| compound | symmetry | system | method | average volume per atom [Å^3/atom] | lab value |
|---|---|---|---|---|---|
| Sr$_2$Ni$_3$O$_5$ | Immm | - | PBE+U | 12.6 | - |
| CaSrSn$_2$O$_6$ | P4/mmm | under an applied pressure of 3 GPa | AM05 | 13.3 | - |
| LaYAl$_2$O$_6$ | I$\bar{4}$2m | - | r2SCAN meta-GGA | 10.5 | - |
| ThB$_6$ | Pm$\bar{3}$m | biaxially strained by -1.6% in the (001) plane | r2SCAN meta-GGA | 9.6 | unstrained ThB6 (Pm-3m): volume 9.80 Å³/atom (diffraction) |